Task: estimate the MS0 result for Al$_7$P$_2$As$_3$Sb$_2$ (No. 160).
Answer: hole effective mass (harmonic mean over directions) 0.325 m_0

Q: What does TASK give for AgTeS2 (Pmn21) (at 4 GPa)?
A: The calculated band gap E$_g$ is 0.00 eV.

Task: estimate the PBEsol result for tetragonal Mg$_2$TiO$_4$.
Answer: formation energy -3.00 eV atom⁻¹
When Mg2TiO4 (Fd-3m) is measured, the formation enthalpy is -2164 kJ/mol (298 K).

Q: What does HSE06 give for AlBNP (C2/m) (at 15 GPa)?
A: The calculated band gap E$_g$ is 1.89 eV.

Task: estimate the LDA result for face-centered cubic Ti.
Answer: B$_0$ 124 GPa
Experiment gives Ti (hcp, P63/mmc) a bulk modulus of 107.3 GPa (single crystal, 298 K, adiabatic).

Q: What does Hartree-Fock give for SbAs$_3$Se$_2$Te$_4$ (No. 6)?
A: The calculated minimum direct energy gap is 4.736 eV.

Q: What does SCAN0 give for hexagonal GeSb$_4$Te$_7$ (No. 164) (+4.5% shear deformation between [0001] and [1$\bar{1}$00]) (remark: doubtful)?
A: The calculated minimum direct energy gap is 1.087 eV.

Task: estimate the HSE06 result for Ag$_2$B$_2$S$_3$Se (No. 1) (P1 ordered phase, 42% dissimilar pairs).
Answer: total energy minus that of the C2 configuration in which 46% of pairs are unlike 2.389 meV per atom

Q: What does r2SCAN-L give for Mo$_4$GaPbC$_2$ (No. 187)?
A: The formation energy is 0.03 eV atom⁻¹.

Task: estimate the PBEsol result for Pr2ZnSi (P4/mmm).
Answer: formation energy -0.42 eV atom⁻¹

Q: What does r2SCAN give for rutile-type TaO$_2$ ([100] axis strained by +2.25%, remaining dimensions unchanged)?
A: The mean nearest-neighbor separation is 2.023 angstrom, the minimum first-shell coordination distance d$_{min}$ of O is 2.023 angstrom and the distance from O to its farthest first-shell neighbor is 2.095 angstrom.

Q: What does GW (G0W0@r2SCAN) give for Ga3N2P (Cmc21)?
A: The calculated band gap E$_g$ is 2.95 eV.

Task: estimate the HSE06+D3 result for delta-GaSe.
Answer: calculated minimum direct energy gap 1.929 eV
Experiment gives GaSe (P63mc) a band gap of 2.3 eV (film, 3 layers, 77 K, scanning tunnelling spectroscopy).

Q: What does PBEsol give for Li$_3$TaSe$_4$ (No. 121)?
A: The elastic stiffness c13 is 21.85 GPa, the elastic stiffness c33 is 34.18 GPa, the elastic stiffness c44 is 8.07 GPa, the Hill-averaged Poisson ratio is 0.368, the longitudinal sound velocity v$_l$ (polycrystalline) is 2.887 km s⁻¹ and the isotropic aggregate V$_S$ is 1.321 km s⁻¹.

Task: estimate the r2SCAN+D3(BJ) result for Rb$_2$Se$_5$ (No. 12).
Answer: average volume per atom 30.3 Å3/atom
When Rb2Se5 (P212121) is measured, the volume is 32.22 Å³/atom (diffraction).

Task: estimate the LDA result for ε-Co$_3$N (ferromagnetically ordered).
Answer: density of electronic states g(E) within roughly 0.2 eV on either side of the Fermi level 1.243 states/eV per atom, spin polarization around the Fermi energy -49.92 % and largest local magnetic moment (spin contribution) 0.904 μB

Task: estimate the PBEsol result for PuPt2Si2 (P4/nmm) (+1% biaxial strain in the (001) plane) (remark: not the ground state).
Answer: a-axis lattice constant 4.221 angstrom, unit cell dimension c 9.669 angstrom, D$_{calc}$ 13.31 g cm⁻³, mean nearest-neighbor separation 2.560 angstrom, minimum first-shell coordination distance d$_{min}$ of Pu 3.162 angstrom and distance from Pu to its farthest first-shell neighbor 3.257 angstrom

Task: estimate the PET-OMAD-S (machine-learned potential) result for Pt$_3$Pd$_2$In (No. 70) (-3% (001) biaxial strain, out-of-plane dimension fixed).
Answer: E$_{strained}$ − E$_{unstrained}$ 44.64 meV per atom and average in-plane stress (tensile positive) -16.65 GPa

Task: estimate the HSE06 result for Sr$_3$NiSb$_2$O$_9$ (No. 164).
Answer: largest local magnetic moment (spin contribution) 1.740 μB

Task: estimate the PBEsol result for FeSn (No. 12) (magnetic moments reversed on every other (010) plane).
Answer: net spin moment 0.00 μB per atom

Task: estimate the HSE06 result for La$_2$PdNiSb$_2$ (No. 187).
Answer: B$_0$ 86 GPa

Task: estimate the r2SCAN+D3(BJ) result for C$_{12}$H$_{10}$S$_2$ (No. 14).
Answer: formation energy 0.12 eV atom⁻¹

Task: estimate the PBEsol result for LiTaO$_3$ (No. 62).
Answer: calculated band gap E$_g$ 2.57 eV
Experimentally, LiTaO3 (R3c) has a band gap of 4.6 eV.

Task: estimate the HSE06+D3 result for 1T-HfS2 (P-3m1) (-2% uniaxial strain along [0001]).
Answer: mean strain normal to the load axis 0.062 %